| formula | symmetry | case | theory | remark | top zone-centre optical mode [cm⁻¹] | expt. |
|---|---|---|---|---|---|---|
| SiWO$_{5}$ | #51 | - | PET-OMat-S (machine-learned potential) | without LO-TO splitting | 813 | - |
| Cs2AuAlI6 | P4/mmm | - | PET-OMAD-S (machine-learned potential) | without LO-TO splitting | 285 | - |
| 2H-SiC | #186 | +0.75% (0001) biaxial strain | rSCAN | without LO-TO splitting | 842 | unstrained SiC (3-layer polytype, F-43m): highest zone-centre phonon = 795 cm⁻¹ (Raman) |
| chalcopyrite CdGeAs$_{2}$ | - | - | DFT-r2SCAN | without LO-TO splitting | 262 | highest zone-centre phonon = 274 cm⁻¹ (at room temperature, by Raman scattering, on a slice of an ingot) |
| PbSrTi2O6 | Amm2 | - | DFT-r2SCAN | without LO-TO splitting | 725 | - |
| BaAl$_{4}$ | #139 | - | DFT-PBE | without LO-TO splitting | 329 | - |
| SnVGe2 | P-4m2 | - | PET-OMat-S (machine-learned potential) | without LO-TO splitting | 291 | - |
| ZrSe$_{2}$ | #164 | under uniaxial strain of -4.5% in the [11$\bar{2}$0] direction | CHGNet 0.3.0+D3(BJ) (machine-learned potential) | without LO-TO splitting | 183 | - |
| cubic BN | - | -2% (001) biaxial strain | DFT-PBE | without LO-TO splitting | 1072 | unstrained BN (zinc blende (cubic), F-43m): highest zone-centre phonon = 1056 cm⁻¹ (Raman scattering) |
| Ga$_{4}$ISe$_{2}$S | #8 | - | PET-MAD-S 1.6 (machine-learned potential) | without LO-TO splitting | 358 | - |
| TiAgAl$_{2}$ | #123 | 6 GPa | EAM (force field) | doubtful: it relaxed to a cell whose proportions differ from the given one's by over 8%; without LO-TO splitting | 310 | - |
| alpha-GeTe | - | under uniaxial strain of +2.4% in the [0001] direction | PET-MAD-S 1.6 (machine-learned potential) | without LO-TO splitting | 154 | unstrained GeTe (rhombohedral, R3m): highest zone-centre phonon = 140 cm⁻¹ (A1 mode, Raman) |
| BaCrSb$_{2}$ | #139 | - | SevenNet-l3i5 (machine-learned potential) | doubtful: it relaxed to a cell whose proportions differ from the given one's by over 8%; without LO-TO splitting | 130 | - |
| zinc-blende GaN | F-43m | - | DFT-r2SCAN | without LO-TO splitting | 546 | highest zone-centre phonon = 552 cm⁻¹ |
| CsInS$_{2}$ | #122 | - | PET-OMAD-S (machine-learned potential) | without LO-TO splitting | 340 | - |
| IrBr$_{3}$ | - | sheet | DFT-r2SCAN | without LO-TO splitting | 223 | - |